## hexagonal niobium zirconium ruthenium carbide (NbZrRuC) in P-6m2
PET-MAD-S 1.6 (machine-learned potential) results
compression modulus: 210 GPa

## rock-salt LaS in Fm-3m, +3% biaxial strain in the (001) plane, other dimensions held
r2SCAN results
room-temperature resistivity: 24.8 μΩ·cm
experiment: unstrained LaS (cubic, Fm-3m): resistivity 25 μΩ cm

## cubic BiK3
GW (G0W0@PBEsol) results
theoretical bandgap energy: 0.66 eV

## tetragonal Ni2BaAs2 in I4/mmm
PET-OMat-S (machine-learned potential) results
remark: without LO-TO splitting
top zone-centre optical mode: 230 cm-1
experiment: highest zone-centre phonon 235.2 cm⁻¹ (tetragonal ThCr2Si2-type, single crystal, 300 K, polarised Raman scattering)

## HfCu2Al in Fm-3m, on the lattice of TiCu2Al
LDA results
D(E) averaged from about 0.2 eV below to about 0.2 eV above E_F: 0.272 states/eV per atom
Fermi velocity averaged over the Fermi surface: 8.055 10⁵ m/s
modulus of rigidity (Hill average): 77.63 GPa
VRH-averaged elastic modulus E: 209.9 GPa
C11: 298.3 GPa
C12: 205.9 GPa

## Nb, at 3 GPa
r2SCAN results
room-temperature resistivity: 18.3 μΩ·cm
experiment: Nb (Im-3m) at ambient pressure: resistivity 12.5 μΩ cm (standard conditions)

## tetragonal intermetallic IrCu2 in I4/mmm
PET-OMat-S (machine-learned potential) results
remark: without LO-TO splitting
top zone-centre optical mode: 237 cm-1

## sudburyite (PdSb) in P63/mmc, +3% biaxial strain in the (0001) plane
PBEsol results
phonon contribution to the basal-plane electrical resistivity at 300 K: 15.54 μΩ·cm
e-ph resistivity at 300 K (I ∥ c): 20.47 μΩ·cm
λ_ep: 0.642
electron mean free path λ (300 K): 6.494 nm